First-principles data

When CoRuPd4Al6 [No. 139] is calculated with hybrid DFT (HSE06) (remark: doubtful: the cells may be in different spin or electronic states, so their differences needn't come from the stated change), the atomic volume is 13.5 Å³ per atom. We ran SCAN+rVV10 on Tl2VF6 [Fm-3m] (-0.8% uniaxial strain along [111]) and found that its total magnetic moment per atom is 0.11 μB per atom. We ran DFT (r2SCAN) on Ag3CuIn2 [Pm] (+1.5% shear strain between [001] and [010]) and found that its electronic DOS in a window of about ±0.2 eV centered on the Fermi energy is 0.256 states/eV per atom, its strain energy per atom is 0.495 meV per atom and its τ_shear is 0.534 GPa. When AgMn2GaTe4 [No. 121] is calculated with DFT (PBEsol), the harmonic average of the effective mass of holes over crystal directions is 1.192 m₀, the Hill-averaged shear modulus GH is 13.26 GPa, the E_VRH is 36.23 GPa, the max. atomic spin moment ms is 4.071 Bohr magnetons and the ν (Hill average) is 0.367. When Cs2CdZnP2 [No. 187] is calculated with DFT (r2SCAN), the atomic volume is 30.8 Å³ per atom. We ran DFT (PBEsol) on Cd2SnPbSb4 [No. 82] and found that its atomic volume is 35.0 Å³ per atom. When Sr3LaFe4C4 [No. 107] is calculated with hybrid DFT (HSE06), the atomic volume is 17.8 Å³ per atom. We ran MS-B86bl on Ti2TaAl5 [Pmmm] and found that its atomic volume is 16.1 Å³ per atom. When Cs2PoI6 [No. 87] (+4.5% biaxial strain in the (001) plane) is calculated with r2SCAN+D3(BJ)-ATM, the average electronic part of the relative permittivity is 4.310, the polarization-averaged long-wavelength refractive index is 2.076 and the birefringence Δn (ne − no) is 0.015. When CsIBr2 [P63/mmc] is calculated with SCAN, the ΔEf is -1.24 eV per atom. We ran PBEsol+DMFT on CaRh3GaGe [No. 187] and found that its max. long-lived d moment (PM state) is 0.047 Bohr magnetons, its maximum instantaneous local moment of a d shell is 1.136 Bohr magnetons and its quasiparticle mass renormalization is 1.093. When NbSn3S2Se6 [No. 156] is calculated with HSE06+D3(BJ), the atomic volume is 22.5 Å³ per atom. We ran DFT (PBEsol) on TaW3CN3 [Pmm2] (on the lattice of VW3CN3) and found that its electronic DOS in a window of about ±0.2 eV centered on the Fermi energy is 0.346 states/eV per atom. We ran HSE06+BSE on CaNb2O6 [No. 12] and found that its binding energy E_bind of the lowest momentum-direct exciton is 1.218 eV, its lowest bright exciton energy is 4.561 eV and its index of refraction at 589 nm (excitons included) is 2.071. In experiments on CaNb2O6 (Pbcn), the refractive index is 2.1 (along b, immersion in S-Se melts). We ran DFT (PBEsol) on BaLuO6Br [No. 149] and found that its atomic volume is 15.5 Å³ per atom. When TiZn2Si [P4/mmm] is calculated with DFT (r2SCAN), the electronic DOS in a window of about ±0.2 eV centered on the Fermi energy is 0.275 states/eV per atom, the mean Fermi speed is 6.611 10⁵ m/s, the direction-averaged Drude plasma frequency is 5.178 eV, the bare in-plane plasma frequency ωp,ab is 5.510 eV, the Drude plasma energy ħω_p along the c axis is 4.439 eV and the ρ × λ (directional average) is 14.81 10⁻¹⁶ Ω m².